Calculated properties

According to DFT (PBEsol), half-Heusler NiFeSb (remark: not the ground state) has a bulk modulus B of 129 GPa.
According to DFT (PBE), fcc Ir (No. 225) has a bulk modulus B of 347 GPa. Experimentally, it has a bulk modulus of 339 GPa (fcc, high-pressure powder XRD).
According to PET-MAD-S 1.6 (machine-learned potential), C1 Ca2 Sb2 Y2 (No. 187) has a bulk modulus B of 51 GPa.
According to PET-OMat-S (machine-learned potential), Co1 La2 O4 (No. 139) has a bulk modulus B of 102 GPa.
At the PET-OMat-S (machine-learned potential) level, Ta2CrN3 (P-6) shows a bulk modulus B of 275 GPa.
According to DFT (PBE), ZrSi3O8 (P2/m) has a bulk modulus B of 247 GPa.
According to PET-OMat-S (machine-learned potential), fcc Ni has a bulk modulus B of 207 GPa. Measurements on Ni (Fm-3m) find a bulk modulus of 190.3 GPa (mean of published measurements).
According to SevenNet-0 (machine-learned potential), Ag1 Li1 O6 Ta2 (No. 65) has a bulk modulus B of 154 GPa.
According to DFT (PBEsol), rock-salt BaSe has a bulk modulus B of 40 GPa. Measurements on it find a bulk modulus of 43 GPa (high-pressure x-ray diffraction).
At the PET-OMat-S (machine-learned potential) level, C1 Cr2 Mn2 (No. 123) shows a bulk modulus B of 186 GPa.
At the DFT (PBE) level, Ga1 In2 Sb3 (No. 156) shows a bulk modulus B of 39 GPa.
According to MACE-MPA-0 (machine-learned potential), Co1 Pt3 Si8 (No. 47) has a bulk modulus B of 149 GPa.
At the TPSS level, rock-salt ZrN shows a bulk modulus B of 259 GPa. Experiment gives it a bulk modulus of 248 GPa.
According to PET-OMat-S (machine-learned potential), Hf2 N5 Nb1 Ti2 (No. 107) has a bulk modulus B of 261 GPa.
According to r2SCAN meta-GGA, B2 ScCu (No. 221) has a bulk modulus B of 96 GPa.
At the PET-OMat-S (machine-learned potential) level, Br2 Fe1 Ni1 P2 (No. 6) shows a bulk modulus B of 48 GPa.
According to SevenNet-l3i5 (machine-learned potential), Mn2CoNi (P2/m) has a bulk modulus B of 263 GPa.
At the SevenNet-l3i5 (machine-learned potential) level, Bi1 Ga2 In1 O6 (No. 146) shows a bulk modulus B of 148 GPa.
At the PET-OMat-S (machine-learned potential) level, Al6 Co1 Rh1 (No. 187) shows a bulk modulus B of 128 GPa.
According to PET-OMat-S (machine-learned potential), Li1 Na1 O8 Zr4 (No. 216) has a bulk modulus B of 99 GPa.
According to PET-OMAD-S (machine-learned potential), Hf1 Si8 W3 (No. 65) has a bulk modulus B of 192 GPa.
According to SevenNet-l3i5 (machine-learned potential), Li2 Nb1 O6 Ta1 (No. 25) has a bulk modulus B of 117 GPa.
According to MACE-MPA-0 (machine-learned potential), Al8 Cu3 Ru1 (No. 5) has a bulk modulus B of 113 GPa.
According to PET-OMAD-S (machine-learned potential), Ca1 Sc2 Si2 (No. 99) has a bulk modulus B of 38 GPa.
According to PET-MAD-S 1.6 (machine-learned potential), Cd3 Zn5 (No. 25) (remark: doubtful: it relaxed to a cell whose proportions differ from the given one's by over 8%) has a bulk modulus B of 70 GPa.
At the EAM (force field) level, Co1 Fe3 Ni1 Pt1 (No. 99) (remark: doubtful: it relaxed to a cell whose proportions differ from the given one's by over 8%) shows a bulk modulus B of 194 GPa.
At the PET-MAD-S 1.6 (machine-learned potential) level, Si1 Ti1 (No. 65) shows a bulk modulus B of 133 GPa.
At the DFT (PBEsol) level, LaGe3 (Pm-3m) shows a bulk modulus B of 78 GPa.
At the PET-OMat-S (machine-learned potential) level, As1 Ga2 N1 (No. 115) (lattice parameters set to Ga2NP values) shows a bulk modulus B of 122 GPa.
At the PET-OMat-S (machine-learned potential) level, C1 S1 Ti1 W1 (No. 187) shows a bulk modulus B of 193 GPa.
At the PET-MAD-S 1.6 (machine-learned potential) level, SnSi4C5 (Cm) shows a bulk modulus B of 195 GPa.
According to PET-OMat-S (machine-learned potential), Ni1 Ru1 Si2 (No. 26) has a bulk modulus B of 191 GPa.